AlGa2N4Sc [Cmmm, #65], fixed ScIn2AlN4 cell
functional: PBEsol
remark: without LO-TO splitting
highest zone-center phonon: 548 cm-1

rocksalt SeY, (001) plane strained biaxially by -1%
functional: MACE-MPA-0 (machine-learned potential)
remark: without LO-TO splitting
highest zone-center phonon: 182 cm-1

W2MoSi6 [C222], +2% biaxial strain in the (001) plane, other dimensions held
functional: PBEsol
remark: without LO-TO splitting
highest zone-center phonon: 407 cm-1

w-AsB
functional: PET-OMat-S+D3(BJ) (machine-learned potential)
remark: without LO-TO splitting
highest zone-center phonon: 715 cm-1
experiment: AsB (zinc blende, F-43m): highest zone-centre phonon 698 cm⁻¹ (single crystal, 294 K, Raman spectroscopy)

Ge2SiSn [R3m, #160]
functional: vdW-DF2
remark: without LO-TO splitting
highest zone-center phonon: 330 cm-1

CdPbTe2 [R3m, #160]
functional: PET-OMat-S (machine-learned potential)
remark: without LO-TO splitting
highest zone-center phonon: 135 cm-1

Rb4S4Sn [P-43m, #215]
functional: PET-MAD-S 1.6 (machine-learned potential)
remark: without LO-TO splitting
highest zone-center phonon: 326 cm-1

LiMgBi [P4/nmm]
functional: optB88-vdW
remark: without LO-TO splitting
highest zone-center phonon: 341 cm-1

NbP [P-6m2, #187]
functional: vdW-DF-C09
remark: without LO-TO splitting
highest zone-center phonon: 370 cm-1
experiment: NbP (I41md): highest zone-centre phonon 391 cm⁻¹ (single crystal, Raman at room temperature)

Al5InP6 [Cm, #8]
functional: GFN1-xTB (tight binding)
remark: without LO-TO splitting
highest zone-center phonon: 389 cm-1

Ba3SeSi [P3m1, #156], fixed Sr3SiSe cell
functional: PBE
remark: without LO-TO splitting
highest zone-center phonon: 250 cm-1

Ge2Ni2Pd4Si [Pm, #6]
functional: PET-OMat-S (machine-learned potential)
remark: without LO-TO splitting
highest zone-center phonon: 339 cm-1

CdO2Zn [P3m1, #156], (0001) plane strained biaxially by +3%
functional: PBE
remark: without LO-TO splitting
highest zone-center phonon: 484 cm-1

Al2CaHfO6 [R32, #155]
functional: PBE
remark: without LO-TO splitting
highest zone-center phonon: 762 cm-1

B2 AlRu, (001) plane strained biaxially by +1.2%
functional: PBEsol
remark: without LO-TO splitting
highest zone-center phonon: 316 cm-1

BiLi6P [P-6m2, #187], (0001) plane strained biaxially by +0.75%
functional: PET-OMAD-S (machine-learned potential)
remark: without LO-TO splitting
highest zone-center phonon: 476 cm-1

S2Zr, sheet, in-plane ε_xx = ε_yy = +2%
functional: GFN1-xTB (tight binding)
remark: without LO-TO splitting
highest zone-center phonon: 267 cm-1

w-BN [P63mc]
functional: PBE
remark: without LO-TO splitting
highest zone-center phonon: 1112 cm-1
experiment: BN (hexagonal, P63/mmc): highest zone-centre phonon 1370 cm⁻¹ (Lorentz oscillator parameters from literature infrared data)

AsIn2P [P-4m2, #115], (110) plane strained biaxially by -1%
functional: PBE
remark: without LO-TO splitting
highest zone-center phonon: 284 cm-1

Cd3S2Se [I-4m2, #119]
functional: PBEsol
remark: without LO-TO splitting
highest zone-center phonon: 281 cm-1

CdMg2Se4Zn [Pm, #6], -1% strain applied along the [100] axis
functional: PET-MAD-S 1.6 (machine-learned potential)
remark: without LO-TO splitting
highest zone-center phonon: 297 cm-1

rutile HfO2
functional: LDA
remark: without LO-TO splitting
highest zone-center phonon: 818 cm-1
experiment: HfO2 (monoclinic, P21/c): highest zone-centre phonon 774 cm⁻¹ (highest Raman-active mode, Raman spectroscopy)

Al2S3 [Cc]
functional: PET-OMat-S (machine-learned potential)
remark: without LO-TO splitting
highest zone-center phonon: 491 cm-1

β-LiPb [Pm-3m]
functional: PBEsol
remark: without LO-TO splitting
highest zone-center phonon: 260 cm-1